DFT results

1. TiWRh2 (P4/mmm), +1.6% biaxial strain in the (001) plane: PBEsol volume per atom 14.7 Å³/atom
2. titanium iridium silicide (Ti₇IrSi₈) (Pm), under biaxial strain of -0.5% in the (001) plane: MACE-MPA-0 (machine-learned potential) volume per atom 14.4 Å³/atom
3. AlTaO₄ (aluminum tantalate) (Pbcn), under biaxial strain of -2% in the (100) plane: PET-OMat-S (machine-learned potential) volume per atom 10.1 Å³/atom [experimental value: unstrained AlTaO4 (Pbcn): volume = 10.06 Å³/atom (diffraction)]
4. SnZn4O5 (Imm2): MACE-MPA-0 (machine-learned potential) E_form -1.41 eV atom⁻¹
5. LiSbS2 (P4/mmm): PBE (remark: doubtful: it includes the strain energy of another functional's geometry) total energy with respect to the P3̄m1 structure -8.75 meV atom⁻¹
6. TaNbS₂Se₂ (P3m1): PBE+D3(BJ) theoretical density 6.831 g/cm^3, average nearest-neighbour interatomic distance 2.508 Å, a 3.360 Å, unit-cell parameter c 12.33 Å, ⟨d_NN⟩ (Ta site, 6-fold coordination) 2.532 Å
7. PbBi2TiO6 (R3): PW91 hole conductivity effective mass (directional harmonic mean) 0.879 m_e
8. Ba₂FeTaO₆ (barium iron tantalate) (P4/mmm), under an applied pressure of 12 GPa: r2SCAN magnetic moment 0.47 μ_B/atom
9. iridium platinum oxide (IrPtO₄) (P3̄m1), under biaxial strain of +1.6% in the (0001) plane, other dimensions fixed: r2SCAN+rVV10 density of states within about 0.2 eV of the Fermi energy 0.459 states/eV per atom, E_strain 9.133 meV atom⁻¹, average in-plane stress (σ_xx + σ_yy)/2 (tensile > 0) 8.102 GPa
10. intermetallic SmNiFeGa₂ (I4̄m2): MACE-MPA-0 (machine-learned potential) (remark: not the ground state) lowest ω_opt(Γ) (< 0 if imaginary) 60.01 cm-1
11. delafossite AgTaN₂, under biaxial strain of +1% in the (0001) plane: r2SCAN CBM effective mass 0.38 m_e
12. Ni₃IrGe₂Si₂ (I4mm): r2SCAN density of states within about 0.2 eV of the Fermi energy 0.221 states/eV per atom
13. barium cadmium phosphide (BaCd₂P₂) (P3̄m1): PET-OMAD-S (machine-learned potential) lowest ω_opt(Γ) (< 0 if imaginary) 67.20 cm-1
14. Hf₄Se₇Te (Pm), under biaxial strain of +1% in the (001) plane: PBE+D3(BJ) a 6.512 Å, b lattice parameter 3.770 Å, unit-cell parameter c 12.33 Å, theoretical density 7.651 g/cm^3, average nearest-neighbour interatomic distance 2.685 Å, d_min(Se–first shell) 2.650 Å
15. AlSb (aluminum antimonide), under biaxial strain of -1.2% in the (001) plane: PBE calculated direct gap E_g,dir 1.312 eV [experimental value: unstrained AlSb (F-43m): smallest direct gap = 2.22 eV]
16. hafnium tantalum niobium nitride (HfTaNbN₃) (Cm): MACE-MPA-0 (machine-learned potential) E_form -1.32 eV atom⁻¹